Calculated properties

Compound	Space group	Functional	Result	experiment
cubic perovskite rubidium manganese fluoride	-	PBE+D3	static k value 9.8	static permittivity = 7.1 (single crystal, infrared reflectivity at room temperature)
CdCl2-type NiCl2	R-3m	HSEsol	volume per atom 21.1 Å³/atom	volume = 20.31 Å³/atom (diffraction)
layered LiVO2	R-3m	DFT (PBEsol)	heat of formation -2.31 eV atom⁻¹	-
L21 Fe2MnSi	-	LAK	volume per atom 13.1 Å³/atom	volume = 10.92 Å³/atom (diffraction)